Calculated properties

At the HSE level, Na2ZrSeO6 in R-3, rhombohedral (on the lattice of Na2ZrTeO6) shows a calculated bandgap of 3.03 eV.
At the SCAN level, RhGa2 in P4/mmm, tetragonal shows a calculated bandgap of 0.00 eV.
At the HSE06+D3(BJ) level, TaNbTe in P4mm, tetragonal shows a calculated bandgap of 0.00 eV.
According to GGA-PBEsol, Zn7CuO8 in P4/mmm, tetragonal has a calculated bandgap of 0.00 eV.
At the MGGAC level, Ti4GeSe10 in P-3m1 (on the lattice of Ti4SnSe10) (remark: doubtful: so small a gap may close between the k-points) shows a calculated bandgap of 0.07 eV.
According to vdW-DF2, Pt2S3 in R-3m, rhombohedral (at 1.5 GPa) has a calculated bandgap of 0.00 eV.
At the HSE level, Zr4Ti4Ag3Hg in I4mm, tetragonal shows a calculated bandgap of 0.00 eV.
At the WC level, Cd3STe2 in Imm2 (-3% biaxial strain in the (001) plane) shows a calculated bandgap of 0.50 eV.
At the HSEsol level, Pd6In in R-3, rhombohedral (on the lattice of Au6In) shows a calculated bandgap of 0.00 eV.
According to r²SCAN, KTe in Pbam, orthorhombic (on the lattice of RbTe) has a calculated bandgap of 1.00 eV.
At the HSE level, Ta8Co in I4/mmm, tetragonal shows a calculated bandgap of 0.00 eV.
At the HISS level, ZrPdSi in Pnma, orthorhombic (+4.5% biaxial strain in the (001) plane, other dimensions held) shows a calculated bandgap of 0.00 eV.
At the GGA-PBEsol level, CuGe2Bi3 in Cc, monoclinic (at 1 GPa) shows a calculated bandgap of 0.00 eV.
According to HSE, CaSnO3 in P4/mbm, tetragonal has a calculated bandgap of 3.83 eV. Experiment gives CaSnO3 (Pnma) a band gap of 4.6 eV (powder, diffuse reflectance).
At the HSE level, KLiTlP in R3m, rhombohedral shows a calculated bandgap of 1.33 eV.
At the WC level, Lu3PBi2 in P-3m1, trigonal shows a calculated bandgap of 0.00 eV.